crystal & symmetry & system & method & remark & result & observed \\
\hline
Li$_{2}$PbGeSe$_{4}$ & I-42m, no. 121 & - & PET-OMat-S (machine-learned potential) & - & ΔH$_{f}$ -0.74 eV atom⁻¹ & - \\
LaZn2Sb & P4/mmm & - & PBEsol & - & ΔH$_{f}$ -0.42 eV atom⁻¹ & - \\
MgCd$_{2}$Te$_{3}$ & Cmc2$_{1}$, no. 36 & uniaxial strain ∥ [001]: -2.25%, transverse dimensions constant & LDA & - & calculated minimum vertical band gap 1.109 eV & - \\
KRhS$_{2}$ & R-3m, no. 166 & - & PBEsol & without LO-TO splitting & top zone-centre optical mode 329 cm^-1 & - \\
Sn$_{3}$GeSe$_{4}$ & Pm, no. 6 & - & DD-r²SCANH & - & calculated minimum vertical band gap 1.450 eV & - \\
Cs$_{2}$CdTe$_{2}$ & Ibam, no. 72 & - & r²SCAN & - & calculated band gap E$_{g}$ 2.44 eV & - \\
Cd$_{2}$SnSiAs$_{4}$ & I-42m, no. 121 & - & PET-MAD-S 1.6 (machine-learned potential) & - & modulus of rigidity (Hill average) 28.01 GPa; isotropic Young's modulus in the Voigt–Reuss–Hill (VRH) scheme 72.33 GPa; second-order elastic constant C$_{11}$ 79.05 GPa; second-order elastic constant C$_{12}$ 44.87 GPa; second-order elastic constant C$_{13}$ 45.76 GPa; second-order elastic constant C$_{33}$ 88.87 GPa & - \\
MnNiCu$_{2}$ & I4/mmm, no. 139 & - & SevenNet-0 (machine-learned potential) & - & ΔH$_{f}$ 0.02 eV atom⁻¹ & - \\
CaLaZn & I4mm & - & WC & - & product of resistivity and electron mean free path in the ab plane 15.44 10⁻¹⁶ Ω m²; c-axis resistivity scaling figure of merit (ρ$_{0λ}$) 190.3 10⁻¹⁶ Ω m² & - \\
CF5NS2 & P-1 & at 2 GPa & r²SCAN+D3(BJ) & - & a-axis length 4.585 Å; b 6.972 Å; unit-cell parameter c 7.401 Å; crystal density 2.617 g/cm³; average nearest-neighbour interatomic distance 1.499 Å; distance from nitrogen to the closest atom in its first coordination shell 1.218 Å & CF5NS2 (P-1): a = 4.851, b = 7.407, c = 7.946 Å (single crystal, low-temperature single-crystal X-ray diffraction, on the paper's own axes) \\
MgTiRuIr & F-43m, no. 216 & +2% biaxial strain in (111), no Poisson relaxation & r²SCAN & - & lowest zone-centre optic mode frequency (negative when imaginary) 148.2 cm^-1 & - \\
Li$_{3}$ScPd$_{4}$ & Im-3m, no. 229 & - & LDA & - & calculated band gap E$_{g}$ 0.00 eV & - \\
W$_{2}$Ti$_{2}$GeSi$_{7}$ & P4mm, no. 99 & - & PET-MAD-S 1.6 (machine-learned potential) & - & ΔH$_{f}$ -0.29 eV atom⁻¹ & - \\
Tl$_{2}$MnSnTe$_{4}$ & I-42m, no. 121 & - & MACE-MPA-0 (machine-learned potential) & - & mean atomic volume 34.3 Å^3/atom & volume 31.72 Å³/atom (175 K, diffraction) \\
AlGaCO & Pmm2, no. 25 & - & HSE06 & - & max. Γ phonon freq. (computed cell) 824.0 cm^-1; ΔE$_{mix}$ vs. P-4m2 Al$_{2}$CO and P-4m2 Ga$_{2}$CO -10.11 meV per atom & - \\
RhPt$_{2}$Zn & Cmmm, no. 65 & -4.5% equibiaxial strain in (001) & rev-vdW-DF2 & - & lowest zone-centre optic mode frequency (negative when imaginary) 65.29 cm^-1 & - \\
InGa$_{3}$As$_{3}$N & Pm, no. 6 & uniaxial strain ∥ [001]: +3.6%, transverse dimensions constant & PET-MAD-S 1.6 (machine-learned potential) & without LO-TO splitting & top zone-centre optical mode 520 cm^-1 & - \\
In$_{3}$BP$_{4}$ & Amm2, no. 38 & - & PET-OMat-S (machine-learned potential) & - & ΔH$_{f}$ 0.00 eV atom⁻¹ & - \\
Sn$_{3}$SiS$_{4}$Te$_{4}$ & P1, no. 1 & - & HSE06+D3(BJ) & - & ΔH$_{f}$ -0.32 eV atom⁻¹ & - \\
ScInAlN3 & P3m1 & - & MS-B86bl & - & ΔH$_{f}$ -0.76 eV atom⁻¹ & - \\
tetragonal Ru₂TbB₂ & I4/mmm & - & PBEsol+SOC & - & density of states within about 0.2 eV of the Fermi energy 1.682 states/eV per atom; highest spin moment of any atom 5.758 μ_B; maximum absolute site-resolved orbital moment m$_{orb}$ 1.476 μ_B & - \\
ZrS$_{3}$ & P2$_{1}$/m, no. 11 & -2.4% equibiaxial strain in (001) & GFN1-xTB (tight binding) & doubtful: it relaxed to a cell whose proportions differ from the given one's by over 8% & calculated minimum vertical band gap 1.133 eV & unstrained ZrS3 (ZrSe3 type, P21/m): smallest direct gap 2.57 eV (single crystal, E perpendicular to b, optical absorption) \\
ScInN$_{2}$ & I4$_{1}$/amd, no. 141 & at 10 GPa & TASK & - & calculated minimum vertical band gap 2.969 eV & - \\
ZrMoIr$_{6}$ & P4/mmm, no. 123 & - & LDA & - & density of states within about 0.2 eV of the Fermi energy 0.440 states/eV per atom & - \\
CaO$_{2}$ & Immm, no. 71 & -2.25% equibiaxial strain in (100) & LDA & - & mean atomic volume 11.7 Å^3/atom & - \\
Hf3VP4 & P3m1 & - & PET-OMat-S (machine-learned potential) & - & ΔH$_{f}$ -1.13 eV atom⁻¹ & - \\
Mn$_{2}$AlB$_{2}$ MAB phase & - & +2% equibiaxial strain in (001) & LDA & - & density of states within about 0.2 eV of the Fermi energy 0.652 states/eV per atom; near-E$_{F}$ spin polarization 13.26 %; highest spin moment of any atom 0.401 μ_B & unstrained Mn2AlB2 (Cmmm): ordered moment 0.71 μB (for Mn, 1.6 K, neutron powder diffraction) \\
SrCa$_{2}$PbTe$_{2}$Se$_{2}$ & P2/m, no. 10 & - & HSE06 & - & calculated band gap E$_{g}$ 2.76 eV & - \\
NbW$_{2}$Mo & Fm-3m, no. 225 & - & HSE12s+SOC & - & density of states within about 0.2 eV of the Fermi energy 0.340 states/eV per atom; average v$_{F}$ 7.996 10⁵ m/s & - \\
CsRbThGeS$_{4}$ & P2/m, no. 10 & - & PBEsol & - & hole effective mass (harmonic mean over directions) 0.605 mₑ; modulus of rigidity (Hill average) 23.25 GPa; isotropic Young's modulus in the Voigt–Reuss–Hill (VRH) scheme 59.15 GPa; Hill-averaged Poisson ratio 0.272; longitudinal wave velocity of the polycrystalline aggregate 3.941 km s⁻¹ & - \\
NbVW & P-3m1, no. 164 & - & r²SCAN+SOC & - & mean atomic volume 15.7 Å^3/atom & - \\
Ru$_{3}$GeSi$_{2}$ & P4/mmm, no. 123 & - & PET-MAD-S 1.6 (machine-learned potential) & without LO-TO splitting & top zone-centre optical mode 419 cm^-1 & - \\